r²SCAN predicts that Se replacing S (site 2 of 3) in hexagonal Y3CuGeS7 (P6_3, no. 173) (1 in 28) has a calculated widest gap near the Fermi level of 2.065 eV and a calculated gap between filled and empty levels of 2.065 eV. Measurements on undoped Y3CuGeS7 (hexagonal, P63) find a band gap of 2.12 eV (approximate value).

HSE gives monoclinic Ca4LuB3O10 (Cm, no. 8) a calculated widest gap near the Fermi level of 6.182 eV and a calculated gap between filled and empty levels of 6.182 eV.

GGA-PBEsol gives trigonal sodium lithium actinium phosphide (NaLi2AcP2) (P-3m1, no. 164) a calculated widest gap near the Fermi level of 0.817 eV and a calculated gap between filled and empty levels of 0.817 eV.

rSCAN gives CuPt-ordered Ga2PAs a calculated widest gap near the Fermi level of 1.463 eV and a calculated gap between filled and empty levels of 1.463 eV. Measurements on Ga2PAs (alloy, F-43m) find a band gap of 2.0 eV (300 K).